First-principles data

Compound & Symmetry & System & measured & Method & Remark & Result \\
\hline
tetragonal AlSb & #136 & - & - & LDA & - & lowest optical phonon at the zone centre (negative if imaginary) 10.80 cm⁻¹ \\
trigonal Cr$_{2}$HfSiC$_{4}$ & #156 & - & - & PBEsol & - & volume 11.3 Å³ per atom \\
BaAuGa2Al & I-4m2 & - & - & optPBE-vdW & - & density of states within about 0.2 eV of the Fermi level 0.451 states/eV per atom \\
tetragonal Al$_{8}$CoSc$_{2}$ & #123 & - & - & HISS+SOC & - & density of states within about 0.4 eV of the Fermi level 0.257 states/eV per atom \\
trigonal Zn$_{5}$Hg$_{2}$MgTe$_{8}$ & #156 & - & - & r2SCAN & - & energy of formation -0.51 eV per atom \\
MgZnCd2Te2Se2 & Cm & - & - & r2SCAN & - & mean electronic relative permittivity 6.405; long-wavelength refractive index (mean over directions) 2.531 \\
orthorhombic ordered Sc$_{0.5}$In$_{0.5}$N & #59 & [001] axis strained uniaxially by -2% & - & DD-r2SCANH & - & computed band gap 2.98 eV \\
trigonal Cu$_{3}$NaO$_{2}$ & #164 & - & - & PBEsol & without LO-TO splitting & top optical phonon 625 cm⁻¹ \\
ZnTe & F-43m & -1.5% biaxial strain in the (001) plane & unstrained ZnTe (F-43m): volume 28.22 Å³/atom (diffraction) & PBEsol & - & volume 27.5 Å³ per atom \\
monoclinic Al$_{6}$OsFe$_{2}$Ti$_{2}$Hf & #8 & - & - & r2SCAN & - & mean distance from Os to its 14 nearest neighbours 2.820 Å; mean distance from Fe to its 14 nearest neighbours 2.809 Å \\
orthorhombic Ga$_{4}$NP$_{3}$ & #25 & - & - & GFN1-xTB (tight binding) & - & volume 20.0 Å³ per atom \\
tetragonal CrCu$_{2}$S$_{4}$ & #121 & - & - & vdW-DF-cx & - & energy of formation -0.54 eV per atom \\
tetragonal AuPd$_{2}$La & #123 & - & - & HSE06 & - & bulk modulus 107 GPa \\
triclinic GaAg$_{2}$BSSe$_{3}$ & #1 & - & - & LDA & - & volume 19.8 Å³ per atom \\
trigonal MgO & #156 & in the ZnO lattice & unstrained MgO (Fm-3m): band gap 7.8 eV & QSGW & - & computed smallest direct gap 7.740 eV \\
tetragonal BiYO$_{2}$I$_{2}$ & #99 & - & - & LDA (VWN) & - & mean electron mass 0.23 electron masses \\
trigonal AlGa$_{5}$P$_{6}$ & #156 & - & - & PET-OMAD-S+D3(BJ) (machine-learned potential) & - & energy of formation -0.40 eV per atom \\
HgMg3S2Te2 & Cm & on the lattice of HgMn3S2Te2 & - & PBEsol & - & highest zone-centre vibration of the computed cell 415.1 cm⁻¹ \\
tetragonal CuNa$_{2}$SbS$_{4}$ & #121 & - & - & evGW0@r2SCAN & - & computed smallest direct gap 1.715 eV \\
trigonal CuCo$_{2}$Ni$_{3}$ & #164 & in the Ti$_{3}$Co$_{2}$Cu lattice & - & MS1 & - & net moment 1.00 μB per atom \\
cubic AuRbCsI & #216 & - & - & PBEsol & - & bulk modulus 14 GPa \\
rhombohedral Cd$_{4}$SSe$_{2}$Te & #160 & - & - & r2SCAN & - & hole mass (harmonic mean over directions) 0.259 m_e \\
Ir4NiAu & P4/mmm & - & - & LDA & - & lowest optical phonon at the zone centre (negative if imaginary) 63.03 cm⁻¹ \\
NaTlBa2Br6 & R3 & - & - & WC & - & mean electron mass 1.25 electron masses \\
trigonal WSTe & #164 & biaxial ε$_{∥}$ = +2.4%, (0001) plane & - & r2SCAN+D3(BJ) & - & energy relative to the unstrained cell 16.12 meV/atom; mean in-plane stress, positive in tension 4.882 GPa \\
MgRuIn & Pmmm & - & - & PET-OMat-S (machine-learned potential) & - & bulk modulus 81 GPa \\
weberite-type TaLa$_{3}$O$_{7}$ & - & [010] axis strained uniaxially by -2% & - & PBEsol & - & energy relative to the unstrained cell 2.657 meV/atom; uniaxial stress, positive in tension -2.930 GPa \\
Mg3Cd3Se2Te4 & P3m1 & -1% biaxial strain in the (0001) plane & - & r2SCAN & - & computed smallest direct gap 1.436 eV \\
rhombohedral GaTi$_{6}$C & #148 & - & - & r2SCAN & doubtful & resistivity at 300 K 114.8 μΩ cm \\
tetragonal HgCu$_{2}$LaSi & #107 & - & - & PBEsol & - & volume 18.6 Å³ per atom \\
orthorhombic ordered La$_{3}$Zn$_{0.5}$Cd$_{1.5}$ & #38 & - & - & r2SCAN & - & energy of formation -0.28 eV per atom \\
orthorhombic ordered Sn$_{0.25}$Si$_{0.25}$Ge$_{0.5}$ & #25 & - & - & SCAN & - & volume 24.7 Å³ per atom \\